First-principles data

1. monoclinic ZrGe₂SiO₈ (C2, #5), -3% biaxial strain in the (001) plane: PBEsol lattice constant a 7.183 Å, lattice constant b 7.127 Å, lattice constant c 7.453 Å, density 3.417 g/cm³, mean distance to the nearest neighbour 1.715 Å, shortest distance from Ge to its first shell of neighbours 1.737 Å
2. tetragonal Ti₂PdZn (P4/mmm, #123), +2% biaxial strain in the (001) plane: PBEsol lattice constant a 3.263 Å, lattice constant c 5.717 Å, density 7.298 g/cm³, mean distance to the nearest neighbour 2.710 Å, shortest distance from Zn to its first shell of neighbours 2.707 Å, longest distance from Zn to its first shell of neighbours 3.263 Å
3. tetragonal CsK₂MnF₇ (P4/mbm, #127): PBE+U lattice constant a 8.180 Å, lattice constant c 5.845 Å
4. TiAl3-type TaPd₃: PBE lattice constant a 3.928 Å, lattice constant c 8.064 Å, density 13.35 g/cm³, mean distance to the nearest neighbour 2.778 Å; vs experimental value: a = 3.88, c = 7.978 Å (diffraction)
5. rhombohedral Sn₄GeSeTe₄ (R3m, #160), -1.2% biaxial strain in the (0001) plane: PBEsol lattice constant a 4.286 Å, lattice constant c 54.37 Å, density 6.549 g/cm³, mean distance to the nearest neighbour 2.977 Å, shortest distance from Ge to its first shell of neighbours 2.895 Å, longest distance from Ge to its first shell of neighbours 2.960 Å
6. stannite-type copper zinc germanium selenide, +3% biaxial strain in the (001) plane: PBEsol lattice constant a 5.729 Å, lattice constant c 10.67 Å, density 5.508 g/cm³, mean distance to the nearest neighbour 2.406 Å, shortest distance from Ge to its first shell of neighbours 2.439 Å, longest distance from Ge to its first shell of neighbours 2.439 Å; vs experimental value: unstrained Cu2ZnGeSe4 (I-42m): a = 5.606 Å (reported as stannite, Cu/Zn disorder likely, X-ray diffraction); unstrained Cu2ZnGeSe4 (stannite, I-42m): density 5.52 g/cm³ (X-ray)
7. rhombohedral RuCo₂Ni₂Si₁₀ (R3̄m, #166), +1% biaxial strain in the (0001) plane: PBE lattice constant a 3.840 Å, lattice constant c 47.95 Å, density 5.020 g/cm³, mean distance to the nearest neighbour 2.321 Å, shortest distance from Ni to its first shell of neighbours 2.334 Å, longest distance from Ni to its first shell of neighbours 2.413 Å
8. SbVAs2Br2 (P-6m2): PBE+D3(BJ) lattice constant a 3.652 Å, lattice constant c 12.66 Å, density 5.481 g/cm³, mean distance to the nearest neighbour 2.742 Å
9. rhombohedral ordered InP₀.₁₂₅As₀.₈₇₅ (R3, #146), +0.75% uniaxial strain along [1-100]: PBE lattice constant a 10.69 Å, lattice constant c 13.04 Å, density 5.721 g/cm³, mean distance to the nearest neighbour 2.638 Å, shortest distance from As to its first shell of neighbours 2.649 Å, longest distance from As to its first shell of neighbours 2.744 Å
10. tetragonal YB₂C₂ (P4/mbm, #127): PBE lattice constant a 5.349 Å, lattice constant c 3.581 Å, density 4.362 g/cm³, mean distance to the nearest neighbour 1.756 Å; vs experimental value: a = 5.351, c = 3.561 Å (powder X-ray diffraction)
11. orthorhombic ordered W₀.₈Mo₀.₂ (Fmmm, #69): PBE lattice constant a 3.178 Å, lattice constant b 4.501 Å, lattice constant c 22.50 Å, density 17.15 g/cm³, mean distance to the nearest neighbour 2.752 Å, shortest distance from W to its first shell of neighbours 2.749 Å
12. rhombohedral In₆AlP₃Sb₄ (R3m, #160), at 1 GPa: PBEsol lattice constant a 4.350 Å, lattice constant c 74.81 Å, density 5.265 g/cm³, mean distance to the nearest neighbour 2.612 Å, shortest distance from P to its first shell of neighbours 2.525 Å, longest distance from P to its first shell of neighbours 2.614 Å
13. cubic Ba₂YNbO₆ (BYNO) (Fm3̄m, #225): PBE lattice constant a 8.520 Å, density 5.933 g/cm³, mean distance to the nearest neighbour 2.235 Å; vs experimental value: a = 8.441 Å (X-ray powder diffraction), density 6.11 g/cm³
14. monoclinic Ru₂CoNiSi₈ (P2/m, #10): PBE lattice constant a 6.604 Å, lattice constant b 3.829 Å, lattice constant c 7.043 Å, density 5.340 g/cm³, mean distance to the nearest neighbour 2.337 Å, β of the conventional cell 108.1 °
15. trigonal MoRuN₂ (P3m1, #156), at 10 GPa: r2SCAN lattice constant a 2.861 Å, lattice constant c 11.11 Å, density 9.495 g/cm³, mean distance to the nearest neighbour 2.067 Å
16. tetragonal InGa₆AlN₈ (P4̄2m, #111), -1.2% biaxial strain in the (001) plane: PBE lattice constant a 4.538 Å, lattice constant c 9.285 Å, density 5.838 g/cm³, mean distance to the nearest neighbour 1.957 Å, shortest distance from N to its first shell of neighbours 1.902 Å, longest distance from N to its first shell of neighbours 2.127 Å
17. rhombohedral InGaPAs (R3m, #160), -2% biaxial strain in the (0001) plane: PBE lattice constant a 4.058 Å, lattice constant c 20.48 Å, density 4.953 g/cm³, mean distance to the nearest neighbour 2.442 Å, shortest distance from Ga to its first shell of neighbours 2.377 Å, longest distance from Ga to its first shell of neighbours 2.488 Å
18. monoclinic ordered Cd₀.₂₅Zn₀.₇₅O (Cm, #8), +1% biaxial strain in the (100) plane: PBEsol lattice constant a 22.02 Å, lattice constant b 3.335 Å, lattice constant c 5.855 Å, density 5.962 g/cm³, mean distance to the nearest neighbour 1.998 Å, shortest distance from Cd to its first shell of neighbours 2.154 Å
19. Dy3Co11C4 (P6/mmm): PBE lattice constant a 5.013 Å, lattice constant c 9.506 Å
20. orthorhombic Pb₂ZrSnO₆ (Amm2, #38): PBEsol lattice constant a 4.127 Å, lattice constant b 8.210 Å, lattice constant c 8.304 Å, density 8.503 g/cm³, mean distance to the nearest neighbour 2.137 Å, shortest distance from Sn to its first shell of neighbours 2.004 Å
21. NbPtTe4 (P2/m), at 3 GPa: r²SCAN+D3(BJ) lattice constant a 5.742 Å, lattice constant b 3.821 Å, lattice constant c 6.929 Å, density 8.721 g/cm³, mean distance to the nearest neighbour 2.712 Å, shortest distance from Te to its first shell of neighbours 2.668 Å
22. tetragonal TaGeSi (I4mm, #107), +1.5% biaxial strain in the (001) plane: PBE lattice constant a 3.394 Å, lattice constant c 8.323 Å, density 9.758 g/cm³, mean distance to the nearest neighbour 2.739 Å, shortest distance from Ta to its first shell of neighbours 2.745 Å, longest distance from Ta to its first shell of neighbours 2.828 Å
23. Re3B (Cmcm), at 12 GPa: PBE lattice constant a 2.874 Å, lattice constant b 9.298 Å, lattice constant c 7.256 Å, density 19.51 g/cm³, mean distance to the nearest neighbour 2.214 Å, shortest distance from Re to its first shell of neighbours 2.200 Å; vs experimental value: Re3B (Cmcm): a = 2.89, b = 9.313, c = 7.258 Å (diffraction, on the paper's own axes); Re3B (Cmcm) at ambient pressure: density 19.355 g/cm³ (X-ray)
24. α-magnesium chloride, +2% biaxial strain in the (0001) plane: PBE+D3(BJ) lattice constant a 3.689 Å, lattice constant c 17.34 Å, density 2.320 g/cm³, mean distance to the nearest neighbour 2.521 Å, shortest distance from Cl to its first shell of neighbours 2.521 Å, longest distance from Cl to its first shell of neighbours 2.521 Å; vs experimental value: unstrained MgCl2 (R-3m): a = 3.632, c = 17.795 Å, density 2.4 g/cm³
25. orthorhombic GaAl₂AsSb₂ (Imm2, #44), at 6 GPa: PBEsol lattice constant a 4.123 Å, lattice constant b 12.36 Å, lattice constant c 5.818 Å, density 4.952 g/cm³, mean distance to the nearest neighbour 2.460 Å, shortest distance from As to its first shell of neighbours 2.396 Å
26. trigonal Si₆CGe₅ (P3m1, #156), +0.8% biaxial strain in the (0001) plane: PBE lattice constant a 3.877 Å, lattice constant c 18.82 Å, density 3.686 g/cm³, mean distance to the nearest neighbour 2.306 Å, shortest distance from Si to its first shell of neighbours 1.906 Å, longest distance from Si to its first shell of neighbours 2.425 Å
27. monoclinic BiFeTa₂O₈ (Cm, #8), +1% uniaxial strain along [010]: PBEsol lattice constant a 12.63 Å, lattice constant b 3.898 Å, lattice constant c 6.211 Å, density 8.196 g/cm³, mean distance to the nearest neighbour 1.987 Å, shortest distance from O to its first shell of neighbours 1.910 Å
28. tetragonal Sn₂Al (I4/mmm, #139): PBE lattice constant a 3.394 Å, lattice constant c 12.70 Å, density 6.002 g/cm³, mean distance to the nearest neighbour 3.061 Å, shortest distance from Sn to its first shell of neighbours 3.061 Å, longest distance from Sn to its first shell of neighbours 3.061 Å
29. monoclinic CrGa₄ (C2/m, #12), -2% biaxial strain in the (001) plane: PBE lattice constant a 8.887 Å, lattice constant b 3.739 Å, lattice constant c 6.195 Å, density 6.984 g/cm³, mean distance to the nearest neighbour 2.680 Å, shortest distance from Cr to its first shell of neighbours 2.729 Å
30. rhombohedral In₂NAs (R3m, #160), +1.6% biaxial strain in the (0001) plane: PBE lattice constant a 4.001 Å, lattice constant c 39.36 Å, density 5.816 g/cm³, mean distance to the nearest neighbour 2.355 Å, shortest distance from As to its first shell of neighbours 2.578 Å, longest distance from As to its first shell of neighbours 2.691 Å
31. cubic zirconium nitride: PBE lattice constant a 4.601 Å, density 7.178 g/cm³, mean distance to the nearest neighbour 2.300 Å; vs experimental value: a = 4.61 Å (rock salt), density 7.349 g/cm³ (NaCl type, X-ray density)
32. rhombohedral Mn₃Fe₃GaSi (R3m, #160), +1.5% uniaxial strain along [0001]: PBE (remark: doubtful) lattice constant a 4.015 Å, lattice constant c 20.17 Å, density 7.610 g/cm³, mean distance to the nearest neighbour 2.427 Å, shortest distance from Fe to its first shell of neighbours 2.399 Å, longest distance from Fe to its first shell of neighbours 2.893 Å